PdAuAgCu (space group P4mm, no. 99), Hg<sub>Au</sub>, 1-in-8 replacement by GGA-PBEsol => substitution energy 0.15 eV
CaY<sub>2</sub>Rh<sub>9</sub> (space group C2/m, no. 12), neutral V<sub>Rh</sub> (site 1 of 3), supercell of 36 atoms by HSE06 hybrid DFT => density of states within about 0.4 eV of the Fermi level 0.633 states/eV per atom
Co2NiCu (space group I-4m2), (100) surface, 3.5 Å film by r2SCAN meta-GGA (remark: doubtful: it includes the strain energy of another functional's geometry) => surface energy 2.21 J/m2
ordered Ga<sub>0.5</sub>Al<sub>0.5</sub>As (space group Cm, no. 8), neutral V<sub>Al</sub>, 40 atoms per supercell, pure elements as reference by GGA-PBEsol => defect formation energy 1.62 eV
magnesium orthosilicate (space group Cmc2<sub>1</sub>, no. 36), Ga<sub>Mg</sub> (6-fold site), 1-in-12 replacement by r2SCAN+rVV10 => net spin moment of the cell 1 μB, largest spin moment on one atom 0.239 μB
AgCoCl3 (space group Cmc21) by rVV10 (remark: not the ground state) => net moment 0.60 μB/atom
PbSnO3 (space group C2/c) by r2SCAN meta-GGA => calculated widest gap near the Fermi level 2.160 eV, calculated gap between filled and empty levels 2.160 eV; vs experimental value: PbSnO3 (Fd-3m): band gap = 2.8 eV (powder, UV-vis diffuse reflectance)
Na<sub>3</sub>Ba<sub>3</sub>AsSb<sub>2</sub> (space group P-62m, no. 189), neutral V<sub>Sb</sub>, 27 atoms per supercell, pure elements as reference by HSE06 hybrid DFT (remark: doubtful: it includes the strain energy of another functional's geometry) => defect formation energy 4.03 eV
Na<sub>5</sub>AuBr<sub>2</sub>Cl<sub>2</sub> (space group C2/m, no. 12) by r2SCAN meta-GGA => volume 24.4 Å³/atom
CaCu<sub>2</sub>O<sub>4</sub> (space group Pmna, no. 53), Hg<sub>Cu</sub>, 1-in-8 replacement by r2SCAN meta-GGA => net spin moment of the cell 1 μB, largest spin moment on one atom 0.197 μB
Fr<sub>2</sub>Na<sub>3</sub>Br<sub>5</sub>(010) surface (space group C2/m, no. 12), 4.7 Å thick by rMS-RPBEl => ionization energy 5.45 eV
U<sub>2</sub>Pt<sub>2</sub>In (space group P4/mbm, no. 127) by DFT-LDA (remark: not the ground state) => net moment 0.60 μB/atom
Ba3IrO6 (space group C2/m), (010) surface, 6.0 Å film by GGA-PBEsol (remark: not the ground state) => electron affinity 3.07 eV
Ru3IrCo3 (space group P3m1) by AM05 => density of states within about 0.4 eV of the Fermi level 1.124 states/eV per atom, spin polarisation near the Fermi level -11.53 %, largest spin moment on one atom 1.683 μB
Sc<sub>4</sub>Ru<sub>2</sub>ZnGa (space group R-3m, no. 166), Al<sub>Zn</sub>, 1-in-4 replacement by SG4 => density of states within about 0.4 eV of the Fermi level 0.560 states/eV per atom
Hf<sub>3</sub>CoGe<sub>2</sub>(100) surface (space group Pnma, no. 62), 5.3 Å thick by r2SCAN meta-GGA => mean distance to the nearest neighbour 2.509 Å, distance between the film's outermost nuclei 5.297 Å, shortest distance between two atoms 2.377 Å
ScPdP (space group P31m) by DFT-LDA (remark: doubtful: the average over energy may be far from the value at the Fermi level itself, and can even change the other way) => density of states within about 0.4 eV of the Fermi level 0.267 states/eV per atom
ordered Rb<sub>0.2</sub>K<sub>0.8</sub>F (space group C2/m, no. 12) by r2SCAN meta-GGA => volume 19.5 Å³/atom
Ti11Sb5 (space group C2) by r2SCAN meta-GGA => density of states within about 0.4 eV of the Fermi level 0.944 states/eV per atom
LaAu<sub>2</sub>ZnAl, (100)-oriented slab, ≈8 Å thick, Al → Si substitution at the outermost Al sites by r2SCAN meta-GGA => density of states within about 0.2 eV of the Fermi level 0.501 states/eV per atom
Ti5CuNi2 (space group I4/mmm) by HSE06 hybrid DFT (remark: doubtful: the average over energy may be far from the value at the Fermi level itself, and can even change the other way) => density of states within about 0.4 eV of the Fermi level 0.989 states/eV per atom
Nb<sub>2</sub>W<sub>4</sub>Mo<sub>3</sub> (space group P-3m1, no. 164) by SG4 => energy of formation -0.05 eV/atom
ZrSnSe<sub>4</sub> (space group C2/m, no. 12), 2D sheet, thickness 1 layer by TM => density of states within about 0.2 eV of the Fermi level 0.177 states/eV per atom
La<sub>2</sub>Zn<sub>4</sub>Ga<sub>3</sub>Sn (space group P-4m2, no. 115), neutral V<sub>Zn</sub> (site 3 of 3), 30 atoms per supercell, pure elements as reference by r2SCAN meta-GGA (remark: doubtful) => defect formation energy 0.52 eV
Co<sub>5</sub>Al(10-10) surface (space group P-62m, no. 189), 14.9 Å thick by r2SCAN meta-GGA => surface energy 2.55 J/m2
V3Se4 (space group C2/m) by GGA-PBEsol (remark: not the ground state) => density of states within about 0.2 eV of the Fermi level 0.536 states/eV per atom, spin polarisation near the Fermi level 9.54 %, largest spin moment on one atom 1.615 μB
TaPd<sub>2</sub>Cu (space group P4/mmm, no. 123) by PBEsol+DMFT => calculated band gap 0.00 eV
IrSF (space group P3m1, no. 156), 2D sheet, 2L by HSE06+D3(BJ) => calculated smallest direct gap 2.591 eV
Hf2TiCu3Ga3 (space group Amm2) by r2SCAN meta-GGA => density of states within about 0.4 eV of the Fermi level 0.383 states/eV per atom, energy of mixing from HfCuGa and TiCuGa in the P-62m structure 3.482 meV/atom
Nb<sub>8</sub>Ni (space group I4/mmm, no. 139) by HSE06 hybrid DFT (remark: doubtful: it includes the strain energy of another functional's geometry) => energy of formation -0.01 eV/atom
Sb5Se5S2 (space group C2/m), (100) surface, 19.7 Å film by GGA-PBEsol => density of states within about 0.2 eV of the Fermi level 0.316 states/eV per atom
Y<sub>6</sub>AlSb<sub>2</sub>(10-10) surface (space group P-62m, no. 189), 7.1 Å thick by HSE06 hybrid DFT => calculated band gap 0.00 eV